Task: estimate the HSE06 result for rhombohedral Ca3TeO6 in No. 148.
Answer: calculated direct band gap 5.39 eV

Q: What does HSE06 give for monoclinic HfMgLaSrO5F in No. 4?
A: The calculated direct band gap is 6.40 eV, the crystallographic density Dx is 6.60 g/cm³ and the formation energy with respect to competing phases is 85 meV per atom.

Q: What does HSE06 give for pseudobrookite-type TiGa2O5?
A: The calculated direct band gap is 4.78 eV, the calculated E_gap with SO coupling is 4.68 eV, the crystallographic density Dx is 5.02 g/cm³ and the formation energy with respect to competing phases is 40 meV per atom.

Q: What does HSE06 give for tetragonal Ta2Tl3K8O6F9 in No. 107?
A: The calculated direct band gap is 4.03 eV.

Q: What does HSE06 give for orthorhombic ThTe2 in No. 62?
A: The calculated direct band gap is 0.52 eV and the calculated E_gap with SO coupling is 0.21 eV.

Q: What does HSE06+D3 give for Rb12As4Se11 in P1?
A: The calculated direct band gap is 1.66 eV, the calculated E_gap with SO coupling is 1.62 eV, the crystallographic density Dx is 3.87 g/cm³ and the formation energy with respect to competing phases is 38 meV per atom.

Q: What does HSE06+D3 give for AgBe2GaTe4 in I-42m?
A: The calculated direct band gap is 2.63 eV, the calculated E_gap with SO coupling is 1.38 eV, the crystallographic density Dx is 5.86 g/cm³ and the formation energy with respect to competing phases is 42 meV per atom.

Task: estimate the HSE06 result for orthorhombic IrBiKO6 in No. 44.
Answer: calculated direct band gap 1.48 eV

Q: What does HSEsol give for triclinic SnCd24Mg5Se30 in No. 1?
A: The calculated direct band gap is 1.15 eV and the calculated E_gap with SO coupling is 0.93 eV.

Q: What does HSE06 give for Be3AsN in R3c?
A: The calculated direct band gap is 1.40 eV and the calculated E_gap with SO coupling is 1.37 eV.

Task: estimate the HSE06 result for trigonal Pt2CsTe3 in No. 164.
Answer: calculated direct band gap 1.39 eV and calculated E_gap with SO coupling 1.14 eV

Q: What does HSE06 give for orthorhombic WSc2O6 in No. 19?
A: The calculated direct band gap is 4.66 eV and the calculated E_gap with SO coupling is 4.51 eV.

Q: What does HSE06 give for CrTaO4 in I41md?
A: The calculated direct band gap is 4.03 eV and the calculated E_gap with SO coupling is 3.99 eV.
In the lab, CrTaO4 (alloy, P42/mnm) shows a band gap of 2.82 eV (UV-vis diffuse reflectance).

Task: estimate the HSE06 result for pyrochlore Sm2Ge2O7 (remark: 4f levels left out).
Answer: calculated direct band gap 4.84 eV and calculated E_gap with SO coupling 4.65 eV

Task: estimate the HSE06 result for monoclinic Hf4Sc2LiNaS12 in No. 12.
Answer: calculated direct band gap 2.79 eV and calculated E_gap with SO coupling 2.19 eV

Task: estimate the HSE06 result for AgZn2AlTe4 in I-42m.
Answer: calculated direct band gap 2.08 eV

Task: estimate the HSE06 result for Cs6Cu3MnTa2Se4S8 in Fddd.
Answer: calculated direct band gap 1.23 eV and calculated E_gap with SO coupling 1.13 eV

Task: estimate the HSE06 result for orthorhombic RuCa2O4 in No. 61.
Answer: calculated direct band gap 2.08 eV

Task: estimate the r2SCAN result for triclinic NbMgO3 in No. 2 (no spin).
Answer: calculated direct band gap 0.74 eV

Q: What does HSE06 give for orthorhombic MgCa3Te4 in No. 65?
A: The calculated direct band gap is 2.45 eV.

Q: What does HSE06 give for triclinic Ca20Si8O42C3 in No. 1?
A: The calculated direct band gap is 4.22 eV.

Task: estimate the r2SCAN result for Y2O3 in Pbcn.
Answer: calculated direct band gap 4.89 eV
When Y2O3 (cubic, Ia-3) is measured, the band gap is 5.6 eV.

Q: What does HSE06 give for orthorhombic Be5Hg2Mg3F20 in No. 70?
A: The calculated direct band gap is 6.18 eV.

Task: estimate the HSE06 result for rhombohedral Nb6Li5KO12 in No. 166.
Answer: calculated direct band gap 2.39 eV

Q: What does PBEsol give for BeAl2C2 in I-42d?
A: The calculated direct band gap is 0.51 eV.

Task: estimate the HSE06 result for tetragonal SnZn2Se4 in No. 82.
Answer: calculated direct band gap 1.77 eV

Q: What does HSE06 give for NaScHf2S6 in P-31m?
A: The calculated direct band gap is 2.95 eV and the calculated E_gap with SO coupling is 2.25 eV.

Task: estimate the HSE06 result for MgZn3O4 in Pmn21.
Answer: calculated direct band gap 3.19 eV, crystallographic density Dx 4.96 g/cm³ and formation energy with respect to competing phases 18 meV per atom
When Mg0.25Zn0.75O (alloy, wurtzite, P63mc) is measured, the band gap is 3.8 eV (film, 300 K, optical absorption).

Q: What does HSE06 give for monoclinic CrAg3F6 in No. 14?
A: The calculated direct band gap is 3.29 eV.

Q: What does HSE06 give for wurtzite GaAs in P63mc?
A: The calculated direct band gap is 1.35 eV and the calculated E_gap with SO coupling is 1.23 eV.
In the lab, GaAs (ZnS type, F-43m) shows a band gap of 1.35 eV (298 K). In the lab, GaAs (zincblende, F-43m) shows a band gap of 1.43 eV.

Q: What does r2SCAN give for Lu2MgPtO6 in P21/c?
A: The calculated direct band gap is 2.70 eV.

Task: estimate the HSE06 result for monoclinic Na2Si2O5 in No. 13.
Answer: calculated direct band gap 6.57 eV